* Fe₃Pt₂Pd (P4/mmm): DFT (PBEsol) D(E) averaged from about 0.4 eV below to about 0.4 eV above EF 0.751 states/eV per atom, spin polarization ratio near the Fermi energy -38.84 %, largest local magnetic moment (spin contribution) 2.934 μB
* PdPt5Cu2 (I4/mmm): DFT (PBEsol) D(E) averaged from about 0.4 eV below to about 0.4 eV above EF 1.228 states/eV per atom, polycrystalline shear modulus in the Voigt-Reuss-Hill approximation 72.29 GPa, Hill Young's modulus EH 197.6 GPa, maximum phonon frequency at Γ (simulation cell) 234.9 cm-1, alloy formation enthalpy from the P4/mmm parent compounds Pt₃Cu and Pd₃Cu -14.76 meV/atom, polycrystalline Poisson's ratio ν (Hill average) 0.366
* V₂Mo₃ (Fmmm): BEEF-vdW D(E) averaged from about 0.4 eV below to about 0.4 eV above EF 0.691 states/eV per atom
* VAu₄ (C2/m): HSE06 hybrid DFT D(E) averaged from about 0.4 eV below to about 0.4 eV above EF 0.229 states/eV per atom, largest local magnetic moment (spin contribution) 2.565 μB [experiment: VAu4 (I4/m): ordered moment 1 μB (for V, pulsed-field magnetization)]
* Zr₄Hf₄SiGe₃ (I4mm): HSE06 hybrid DFT D(E) averaged from about 0.4 eV below to about 0.4 eV above EF 0.549 states/eV per atom
* Hf₃WSe₅Te₃ (P3m1): MN15-L D(E) averaged from about 0.4 eV below to about 0.4 eV above EF 0.291 states/eV per atom
* Ti₁₀CdIn (C2/m), -1% uniaxial strain along [100]: DFT-LDA D(E) averaged from about 0.4 eV below to about 0.4 eV above EF 1.390 states/eV per atom, strain-induced change in total energy 0.232 meV/atom, σ_uniaxial (tensile > 0) -0.359 GPa
* TiVMoTe₆ (Cm): r2SCAN+rVV10 D(E) averaged from about 0.4 eV below to about 0.4 eV above EF 0.531 states/eV per atom, maximum phonon frequency at Γ (simulation cell) 296.8 cm-1